Calculated properties

| Crystal | Space group | Case | Functional | Result | measured |
|---|---|---|---|---|---|
| EuMgPd | Pnma | interstitial nitrogen atom | r²SCAN | binding energy (BE) of one additional N atom 0.78 eV; volume change on inserting one N atom 2.5 Å^3; Δμ_tot of the cell upon incorporation of a single N atom -0.34 μ_B | - |
| HfIr3 | Pm-3m | - | r²SCAN | incompressibility 301 GPa | bulk modulus 297.9 GPa (sound velocity) |
| KRh2As2 | I4/mmm | - | r²SCAN | cell volume per atom 21.4 Å³ per atom | - |
| Tb2Ni2Al | Immm | - | r²SCAN | elastic shear modulus 37 GPa; elastic modulus (E) 99 GPa | - |
| KTaCl6 | R-3 | - | r2SCAN+rVV10 | total magnetic moment per atom 0.00 μB per atom | - |
| K3Ag3As2 | R-3m | - | r2SCAN+rVV10 | cell volume per atom 26.8 Å³ per atom | volume 27.64 Å³/atom (diffraction) |
| Mn4Fe3Al | C2/m | - | r²SCAN | cell volume per atom 13.1 Å³ per atom | - |
| Mo3Se4 | P63/m | (10-10) surface plane, slab: large | the study of adsorption in BEEF-vdW (on RPBE's structures) | σ_BEEF-vdW(ΔE_ads(O)) 0.17 eV | - |
| Pd3Ge | I4/mcm | (101) surface plane, slab: large | the study of adsorption in HSE06+D4 (starting from r2SCAN's structures) | adsorption energy ΔE_S calculated with HSE06+D4 -1.178 eV | - |
| LaNi4B | P6/mmm | (10-10) surface plane, no spin | r²SCAN | specific surface energy 1.81 J m⁻² | - |
| Ta4SiC2 | P63/mmc | - | r²SCAN | total magnetic moment per atom 0.00 μB per atom | - |
| Sc3InN2 | P63/mmc | - | r²SCAN | degree of elongation of the equilibrium particle shape 1.34; particle flatness (Wulff model) 1; relative area of the most exposed facet family in the Wulff construction 45 %; mean surface energy of the equilibrium morphology 1.49 J m⁻²; E_f of a 5 nm nanoparticle -1.452 eV atom⁻¹; particle sphericity from the Wulff construction 0.92 | - |